r²SCAN+rVV10, harmonic gives Na₅Al₃F₁₄ in P4/mnc a min. optical phonon freq. at Γ (DFT-r2SCAN, neg. if imag.) of -17 cm⁻¹, an ω_max(Γ) (r2SCAN, no LO-TO splitting) of 722 cm⁻¹, a minimum r2SCAN phonon frequency at cell-doubling zone-boundary points (negative if imaginary) of 11 cm⁻¹, a r2SCAN imaginary soft-mode frequency (most negative value, 0 if none) of -17 cm⁻¹ and an ω_max (r2SCAN) of 738 cm⁻¹.
r²SCAN+rVV10, harmonic predicts that CsCl in Amm2 has a min. optical phonon freq. at Γ (DFT-r2SCAN, neg. if imag.) of -12 cm⁻¹, an ω_max(Γ) (r2SCAN, no LO-TO splitting) of 154 cm⁻¹, a minimum r2SCAN phonon frequency at cell-doubling zone-boundary points (negative if imaginary) of -13 cm⁻¹, a r2SCAN imaginary soft-mode frequency (most negative value, 0 if none) of -13 cm⁻¹ and an ω_max (r2SCAN) of 172 cm⁻¹. When CsCl (Pm-3m) is measured, the highest zone-centre phonon is 101 cm⁻¹ (film, far-infrared transmission).
r²SCAN+rVV10, harmonic predicts that InSeI in R3m has a min. optical phonon freq. at Γ (DFT-r2SCAN, neg. if imag.) of 20 cm⁻¹, an ω_max(Γ) (r2SCAN, no LO-TO splitting) of 224 cm⁻¹, a minimum r2SCAN phonon frequency at cell-doubling zone-boundary points (negative if imaginary) of 15 cm⁻¹, a r2SCAN imaginary soft-mode frequency (most negative value, 0 if none) of 0 cm⁻¹, an ω_max (r2SCAN) of 236 cm⁻¹ and an average phonon frequency (r2SCAN) of 112 cm⁻¹.
r²SCAN, harmonic predicts that RhBe in Pm-3m has a min. optical phonon freq. at Γ (DFT-r2SCAN, neg. if imag.) of 428 cm⁻¹, an ω_max(Γ) (r2SCAN, no LO-TO splitting) of 428 cm⁻¹, a minimum r2SCAN phonon frequency at cell-doubling zone-boundary points (negative if imaginary) of 121 cm⁻¹, a r2SCAN imaginary soft-mode frequency (most negative value, 0 if none) of 0 cm⁻¹, an ω_max (r2SCAN) of 463 cm⁻¹ and an average phonon frequency (r2SCAN) of 294 cm⁻¹.